Simulation summary

Within LDA, MnCoPt in I4mm is found to have a calculated band gap of 0.00 eV. Within PBE+D3(BJ), HfVSSe₃ in P3m1 is found to have a lattice constant a of 3.528 Å, a lattice constant c of 23.34 Å, a density of 6.580 g/cm³, a mean distance to the nearest neighbour of 2.550 Å, a shortest distance from Se to its first shell of neighbours of 2.517 Å and a longest distance from Se to its first shell of neighbours of 2.637 Å. Within r2SCAN+D3(BJ), Nb₂W₂SSe₇ in P3m1 is found to have a volume of 20.9 Å³ per atom. SrCo₂P₂ in I4/mmm was studied in CHGNet 0.3.0 (machine-learned potential), where its volume equals 16.5 Å³ per atom. Experiment gives it a volume of 16.71 Å³/atom (diffraction). Within PET-OMAD-S (machine-learned potential), theta-tantalum(III) nitride is found to have a shear modulus (Hill average) of 199.5 GPa, a Young's modulus (Hill average) of 494.1 GPa, an elastic constant C11 of 566.5 GPa, an elastic constant C12 of 181.5 GPa, an elastic constant C13 of 161.2 GPa and an elastic constant C33 of 703.2 GPa. In the lab, TaN (ε, P-62m) shows a Young's modulus of 575.65 GPa (293 K). Within r2SCAN, LiPd₂Zn in Fm-3m (on the lattice of LiPd2Sn) is found to have a calculated band gap of 0.00 eV. Within PBEsol, Ba₃B₂As₄ in P2₁2₁2₁ is found to have an energy of formation of -0.56 eV per atom. HgZnS₂ in P6₃mc (+2.25% uniaxial strain along [1-100]) was studied in PBE, where its hole mass (harmonic mean over directions) equals 0.143 m_e, its energy relative to the unstrained cell equals 1.979 meV/atom and its uniaxial stress, positive in tension equals 1.283 GPa. GaInY2N4 in P4/mmm was studied in PET-MAD-S 1.6 (machine-learned potential), where its energy of formation equals -0.91 eV per atom. Ge4SSe3 in Pm was studied in rev-vdW-DF2, where its calculated band gap equals 0.76 eV. When GeS0.25Se0.75 (alloy, Pnma) is measured, the band gap is 1.27 eV (nanostructure, diffuse reflectance). Within BLYP+D3, CdZn3Se2Te2 in Pm is found to have a hole mass (harmonic mean over directions) of 0.188 m_e. Within PBEsol, CrN (chromium(III) nitride) in I4/mmm (at 5 GPa) (remark: doubtful) is found to have a density of states within about 0.4 eV of the Fermi level of 0.648 states/eV per atom.